First-principles data

AM05 run on WPtCu (I4mm) finished: volume = 13.9 Å³ per atom
r2SCAN meta-GGA run on SrNiCuAu (Pm) finished: volume = 20.9 Å³ per atom
HSE06 hybrid DFT run on CdMg7S6Se2 (P3m1), (0001)-plane biaxial strain: +1% finished: volume = 24.2 Å³ per atom
PET-OMat-S+D3(BJ) (machine-learned potential) run on C10H6N2O4 (P-1), under an applied pressure of 1.5 GPa finished: volume = 9.0 Å³ per atom [experimental value: C10H6N2O4 (P-1) at ambient pressure: volume = 10.78 Å³/atom (diffraction)]
PET-OMat-S (machine-learned potential) run on CdPbHg6Se8 (Pm) finished: volume = 31.9 Å³ per atom
GFN1-xTB (tight binding) run on HfPd8 (I4/mmm) finished: volume = 16.6 Å³ per atom
DFT (PBEsol) run on BaNi3 (R-3m), (0001)-plane biaxial strain: +3% finished: volume = 19.6 Å³ per atom
r2SCAN meta-GGA run on LuAsSb (P4/nmm) finished: volume = 24.2 Å³ per atom
HSE06 hybrid DFT run on Fe13Ge3 (Pm-3m), under uniaxial strain of +3% in the [111] direction (remark: doubtful) finished: volume = 12.8 Å³ per atom
r2SCAN meta-GGA run on MgHgZn2Te4 (R3m) finished: volume = 31.5 Å³ per atom
SevenNet-l3i5 (machine-learned potential) run on perovskite KNiF3, (001)-plane biaxial strain: +1.5% finished: volume = 13.8 Å³ per atom
PET-OMat-S (machine-learned potential) run on Fe2Ni4SeS3 (Cm) finished: volume = 12.6 Å³ per atom
r2SCAN meta-GGA run on MgAl2O4 spinel (Fd-3m), +0.75% uniaxial strain along [111] finished: volume = 9.5 Å³ per atom [experimental value: unstrained MgAl2O4 (Fd-3m): volume = 9.87 Å³/atom (diffraction)]
SevenNet-l3i5 (machine-learned potential) run on Mn6BGe2 (P-62m), +0.5% uniaxial strain along [11-20] (remark: doubtful: it relaxed to a cell whose proportions differ from the given one's by over 8%) finished: volume = 11.4 Å³ per atom
r2SCAN meta-GGA run on Fe3MnPtNi7 (Pmmm) finished: volume = 11.7 Å³ per atom
DFT (PBEsol) run on LaPdGa2Si (I4mm) finished: volume = 18.9 Å³ per atom
r2SCAN meta-GGA run on Ag2InAlSSe3 (P1) finished: volume = 25.3 Å³ per atom
r2SCAN meta-GGA run on Cu2Ag6In (Immm) finished: volume = 16.5 Å³ per atom
HSE06 hybrid DFT run on Ga3AlAs3Sb (R3m), (0001)-plane biaxial strain: +2.4% finished: volume = 25.3 Å³ per atom
PET-OMat-S (machine-learned potential) run on Hf2ZrCrN4 (Pmmm) finished: volume = 11.2 Å³ per atom
r2SCAN meta-GGA run on NaLiVF6 (P312) finished: volume = 11.1 Å³ per atom
r2SCAN meta-GGA run on V3MoN2 (P3m1) finished: volume = 10.9 Å³ per atom
MACE-MPA-0 (machine-learned potential) run on CsGdS2 (P6_3/mmc) finished: volume = 30.2 Å³ per atom [experimental value: volume = 29.35 Å³/atom (293 K, diffraction)]
rev-vdW-DF2 run on SnPt4S10 (C2/m), under an applied pressure of 6 GPa finished: volume = 17.2 Å³ per atom